DFT results

| Compound | Symmetry | System | Functional | Remark | Result | measured |
|---|---|---|---|---|---|---|
| SnZn2SiN4 | I-4 | - | TM | - | reciprocal of the direction-averaged inverse hole effective mass 1.150 m_0 | - |
| GaSnSb | P-3m1 | - | DFT-r2SCAN | - | a 4.463 Å; unit-cell edge length c 10.89 Å; theoretical density 5.486 g/cm3; mean nearest-neighbor separation 2.653 Å; shortest bond length from Sb to its first coordination sphere 2.721 Å; d_max from Sb to its first coordination shell 2.826 Å | - |
| Ir2LaB2N | I4/mmm | - | SevenNet-0 (machine-learned potential) | - | softest optical mode frequency at q = 0 (negative if unstable) 67.28 cm⁻¹ | - |
| black orthorhombic PbCsI3 | - | -2.4% strain applied along the [100] axis | DFT-HSE06 | - | a 10.56 Å; unit-cell parameter b 4.895 Å; unit-cell edge length c 18.22 Å; theoretical density 5.082 g/cm3; mean nearest-neighbor separation 3.336 Å; shortest bond length from Cs to its first coordination sphere 3.951 Å | PbCsI3 (Pnma): a = 10.434, b = 4.79, c = 17.761 Å (293 K, diffraction, on the paper's own axes) |
| RhV | Cmmm | biaxially strained by +4.5% in the (100) plane, cell otherwise fixed | DFT-PBEsol | without LO-TO splitting | top zone-centre optical mode 279 cm⁻¹ | - |
| GaInSTe | P-3m1 | -1% isotropic strain within the (0001) plane | r2SCAN+D3(BJ) | - | softest optical mode frequency at q = 0 (negative if unstable) 19.27 cm⁻¹ | - |
| BeSrSbH | P3m1 | -3% strain applied along the [0001] axis | SOGGA11 | without LO-TO splitting | top zone-centre optical mode 1463 cm⁻¹ | - |
| CdSnZn2Te4 | I-4 | - | PET-OMat-S (machine-learned potential) | doubtful: the cell is unstable against strain in DFT | bulk modulus B 34 GPa | - |
| In2Te5(I) | Cc | - | BEEF-vdW | - | reciprocal of the direction-averaged inverse hole effective mass 1.018 m_0 | - |
| BaLiOH | P4/nmm | - | MACE-MPA-0 (machine-learned potential) | - | elastic modulus C44 19.35 GPa; νH 0.282; polycrystalline P-wave velocity 4.396 km/s; polycrystalline transverse sound velocity 2.423 km/s; Debye temperature derived from elastic moduli 326.4 K | - |
| LaPtGe2Al | I4mm | - | DFT-r2SCAN | - | D(E) averaged from about 0.2 eV below to about 0.2 eV above EF 0.358 states/eV per atom | - |
| AlSnMn | P4_2/mmc | - | AM05 | - | magnetization M 0.48 μB per atom | - |
| SnCuYSe2S | Cc | +2.4% isotropic strain within the (100) plane | DFT-PBEsol | doubtful | static dielectric constant 36.2 | - |
| ScSr2O3H | I4mm | - | MACE-MPA-0 (machine-learned potential) | - | volume per atom 15.3 Å^3/atom | - |
| GaBi3Se3Te3 | Pm | - | DFT (LDA) | - | volume per atom 28.7 Å^3/atom | - |
| AgCuAl2O4 | P-6m2 | -3.6% biaxial strain in the (0001) plane | DFT-PBEsol | without LO-TO splitting | top zone-centre optical mode 855 cm⁻¹ | - |